HSE06 gives In2B3Se3 (space group #2) a calculated band gap of 1.88 eV. an optimally tuned hybrid with spin-orbit coupling predicts that RuMo2Se4 (space group #2) has a calculated band gap of 0.73 eV. Experiment gives RuMo2Se4 (Chevrel phase, R-3) a band gap of 1.3 eV. HSE06 predicts that Ge7SiO16 (space group #65) has a calculated band gap of 4.14 eV. r2SCAN predicts that Pd2I3Br (space group #2) has a calculated band gap of 1.00 eV. DD-r²SCANH with spin-orbit coupling predicts that Na2SbAsSe4 (space group P-1) has a calculated band gap of 1.29 eV. HSE06 gives beta-cadmium diphosphide (space group #96) a calculated band gap of 2.14 eV. Experimentally, it has a band gap of 2.02 eV (single crystal, 293 K). HSE06 predicts that Ga2Se5 (space group #18) has a calculated band gap of 1.90 eV. r²SCAN+U gives LiCr(TeO3)2 (space group #143) a calculated band gap of 3.01 eV.